tetragonal PbTiO3 in P4mm (+3.6% shear strain between [100] and [001]) was studied in PBEsol, where its energy relative to the unstrained cell equals 3.008 meV/atom and its shear stress equals 2.179 GPa.
Within GFN1-xTB (tight binding), InAl4P3As2 in Imm2 ((001) in-plane biaxial strain of -3.6%) (remark: without LO-TO splitting) is found to have a highest zone-center phonon of 440 cm-1.
AuI in C2/m was studied in GW (G0W0@HSE06), where its calculated band gap equals 2.41 eV.
Within HSE06, Ti4AsInN2 in P-6m2 is found to have a calculated band gap of 0.00 eV.
HfRuIrAl in F-43m was studied in PET-OMat-S (machine-learned potential) (remark: without LO-TO splitting), where its highest zone-center phonon equals 271 cm-1.
CaPbC4N4S4 in C2 was studied in DD-r2SCANH, where its calculated band gap equals 4.73 eV.
Within TPSSh, Sn3Pb3S2Se4 in C2 ((010) in-plane biaxial strain of -0.5%) (remark: doubtful: the run may have ended in a false, metastable or unconverged electronic or spin state) is found to have a calculated band gap of 0.19 eV.
NiZrF6 in R-3m (in the unit cell of PdZrF6) was studied in r2SCAN (remark: doubtful: it relaxed to a cell whose proportions differ from the given one's by over 8%), where its largest spin moment on one atom equals 1.777 μB.
TiFe2Co2Au in Imm2 ((001) in-plane biaxial strain of +2%) was studied in EAM (force field), where its lowest optical phonon at the zone centre (negative if imaginary) equals 78.74 cm⁻¹.
Within r2SCAN+SOC, B2Si3GeP2 in C2 (remark: doubtful: it includes the strain energy of another functional's geometry) is found to have a formation energy of -0.16 eV/atom.
Cs2H2S in I4/mmm was studied in PET-OMAD-S (machine-learned potential), where its bulk modulus equals 18 GPa.
VCo in Cmmm was studied in PBEsol, where its calculated band gap equals 0.00 eV.
Within TPSS, PdTe2 in P-3m1 is found to have a density of states within about 0.2 eV of the Fermi level of 0.487 states/eV per atom and a mean Fermi velocity of 6.549 10⁵ m/s.
ScTi2N3 in Immm was studied in r2SCAN, where its resistivity at 300 K equals 19.1 μΩ cm.
Within PBEsol, MoRuNi2 in Pmm2 is found to have a resistivity at 300 K of 24.3 μΩ cm.
Cd3Hg2STe4 in Imm2 was studied in PBEsol, where its shear modulus (Hill average) equals 14.26 GPa, its Young's modulus (Hill average) equals 38.66 GPa, its Poisson's ratio (Hill average) equals 0.356, its longitudinal speed of sound in a polycrystal equals 3.105 km/s, its transverse speed of sound in a polycrystal equals 1.469 km/s and its elastic Debye temperature equals 154.7 K.
ScAl2N3 in P-6m2 was studied in MACE-MPA-0 (machine-learned potential), where its volume equals 11.1 Å³/atom.
Experiment gives unstrained CaGe2O5 (phase not stated) a static permittivity of 10.9 (ceramic, at 10 GHz). Within PBEsol, titanite-type CaGe2O5 in C2/c ((001) in-plane biaxial strain of -2%) is found to have a static dielectric constant of 12.4.
Within EAM (force field), TiCo2Al2 in I4/mmm (at 2 GPa) is found to have a lowest optical phonon at the zone centre (negative if imaginary) of 111.4 cm⁻¹.
Within HSEsol, CrIr3 in Pm-3m is found to have a calculated band gap of 0.00 eV.
K2HgSe in Fm-3m was studied in r2SCAN, where its electron effective mass equals 0.40 m_e.
CaBiS2Br in C2/m ((010) in-plane biaxial strain of +1%) was studied in r2SCAN, where its calculated smallest direct gap equals 2.492 eV.
Within optB88-vdW, BaZnMgTe3 in Cmcm is found to have a calculated smallest direct gap of 0.339 eV.
In the lab, LaZnAsO (P4/nmm) shows a band gap of 1.5 eV (tetragonal ZrCuSiAs-type, quoted from earlier work). Within DD-RSH-CAM, ZrCuSiAs-type LaZnAsO in P4/nmm is found to have a calculated band gap of 1.61 eV.